calcite-type VBO3 (R-3c): theory against experiment

Net moment. Calculations give 0.4 μB/atom with r²SCAN+U, 0.4 μB/atom with AM05, 0.4 μB/atom with HSE06, 0.4 μB/atom with RPBE+U, 0.4 μB/atom with RPBE, 0.4 μB/atom with PBEsol, 0.4 μB/atom with vdW-DF3-opt2, 0.4 μB/atom with PBE, 0.4 μB/atom with HSE06+D3, 0.4 μB/atom with PBE0, 0.4 μB/atom with r²SCAN0, 0.4 μB/atom with MS2, 0.4 μB/atom with LDA and 0.4 μB/atom with r2SCAN. In the lab it is 0.362 μB (saturation moment per atom, single crystal, static magnetisation).

Lattice constant c. Calculations give 14.5 Å with PBE+D3, 14.48 Å with r²SCAN0, 14.5 Å with SCAN, 14.57 Å with HSE06, 14.38 Å with PBEsol, 14.17 Å with LDA, 14.87 Å with BLYP, 14.53 Å with r2SCAN, 14.47 Å with revTPSS, 14.73 Å with B3LYP, 14.4 Å with vdW-DF-cx, 14.57 Å with PBE0, 14.49 Å with revPBE+D3 and 14.45 Å with r²SCAN+rVV10. Measurements give 14.32 Å (diffraction).